Calculated properties

DFT (LDA) predicts that zirconium(III) nitride [P63/mmc, No. 194] (sheared by +2.25% between the [11-20] and [0001] axes) (remark: doubtful) has a mean Fermi velocity of 4.698 10⁵ m/s.
Experimentally, unstrained CoNi3 (Fm-3m) has an ordered moment of 1.9 μB (for Co, neutron diffraction). DFT-r2SCAN gives CoNi3 [Cmmm, No. 65] (-1% equibiaxial strain in (001)) a density of states within about 0.2 eV of the Fermi level of 0.979 states/eV per atom, a mean Fermi velocity of 3.108 10⁵ m/s, a spin polarisation near the Fermi level of -73.64 % and a largest spin moment on one atom of 1.902 μB.
DFT-PBEsol predicts that ZrTiN2 [P4/mmm, No. 123] (3 GPa) has a lowest optical phonon at the zone centre (negative if imaginary) of 228.4 cm⁻¹.
DFT-PBE gives Cd2ZnS2Se [P3m1, No. 156] (ε_[11-20] = +3.6%, uniaxial) a lattice constant a of 4.133 Å, a lattice constant c of 10.10 Å, a density of 4.698 g/cm³, a mean distance to the nearest neighbour of 2.484 Å, a shortest distance from Zn to its first shell of neighbours of 2.351 Å and a longest distance from Zn to its first shell of neighbours of 2.550 Å.
PET-MAD-S 1.6 (machine-learned potential) gives KIn2Ga [F-43m, No. 216] an energy of formation of 0.00 eV per atom.
HSE06@PBE gives InAlO3 [R32, No. 155] a computed smallest direct gap of 4.531 eV.
Measurements on FeTe (P63/mmc) find a volume of 17.67 Å³/atom (diffraction). DFT-PBE predicts that hexagonal ferrous telluride [P63/mmc, No. 194] has a volume of 18.6 Å³ per atom.
DFT-r2SCAN gives Ca3Hf3Cd2C2 [P-4m2, No. 115] (+1.5% equibiaxial strain in (001)) a strain normal to the (001) plane of -1.158 %.
DFT-PBEsol predicts that CdMn4P4S [I4/mmm, No. 139] has a density of 4.826 g/cm³, a mean distance to the nearest neighbour of 2.310 Å, a lattice constant a of 8.296 Å, a lattice constant c of 4.881 Å and a mean distance from the Mn site to its 5 nearest neighbours of 2.378 Å.
DFT (LDA) predicts that ThGeTe [I4/mmm, No. 139] has a computed band gap of 0.00 eV.
DFT (LDA) predicts that WC-type vanadium(III) nitride (remark: doubtful) has a density of states within about 0.2 eV of the Fermi level of 0.161 states/eV per atom.
MACE-MPA-0 (machine-learned potential) predicts that V2Al5 [P4/mbm] (-0.5% uniaxial strain along [100]) has a volume of 15.7 Å³ per atom.
DFT-PBEsol predicts that Ni2GaAl2 [P3m1, No. 156] has an energy of formation of -0.58 eV per atom.
SevenNet-0 (machine-learned potential) predicts that Sc2GaAlO6 [Cm] (-0.75% uniaxial strain along [100]) has a volume of 11.2 Å³ per atom.
DFT (LDA) gives scandium orthotantalate [P-4m2, No. 115] (2 GPa) a change in volume of -0.917 %.
PBE+D3(BJ) gives LiIn [R-3m] a density of states within about 0.2 eV of the Fermi level of 0.455 states/eV per atom and a mean Fermi velocity of 9.251 10⁵ m/s.